We ran GGA-PBEsol on PbAl2SnO6 in R32 and found that its volume is 10.7 Å³/atom. We ran GGA-PBE on ordered K0.5Li0.5NbO3 in R3 and found that its volume is 13.1 Å³/atom. When ordered Ge0.75Si0.25 in C2/m is calculated with r2SCAN meta-GGA, the volume is 22.1 Å³/atom. When ZnO (zinc oxide) in F-43m is calculated with DFT-LDA, the volume is 11.4 Å³/atom. In the lab, ZnO (P63mc) shows a volume of 11.90 Å³/atom (298 K, diffraction). When ordered Hf0.5Zr0.5O2 in P-4m2 (-2% biaxial strain parallel to (001)) is calculated with RPBE, the volume is 11.4 Å³/atom. We ran MACE-MPA-0 (machine-learned potential) on Si4GeC3 in Cm (+0.75% [010] uniaxial strain) and found that its volume is 13.0 Å³/atom. We ran GGA-PBEsol on GeBiSbS4 in I-4m2 and found that its volume is 23.4 Å³/atom. When SnPbCd2Zn4Te8 in Pm (-2.4% biaxial strain in the (010) plane) is calculated with PET-MAD-S 1.6 (machine-learned potential), the volume is 31.8 Å³/atom. When β-brass (CuZn) in Pm-3m is calculated with GGA-PBE, the volume is 13.1 Å³/atom. In the lab, CuZn (Pm-3m) shows a volume of 12.77 Å³/atom (diffraction). We ran PET-OMAD-S (machine-learned potential) on AgAlTe2 (silver aluminum telluride) in R-3m and found that its volume is 23.8 Å³/atom. In the lab, AgAlTe2 (I-42d) shows a volume of 29.31 Å³/atom (diffraction). When Nb5MoC3P3 in P3m1 is calculated with r2SCAN meta-GGA, the volume is 13.4 Å³/atom. When G-phase Ti6Ni16Ge7 (+2.4% biaxial strain parallel to (110)) is calculated with PET-MAD-S 1.6 (machine-learned potential), the volume is 12.8 Å³/atom.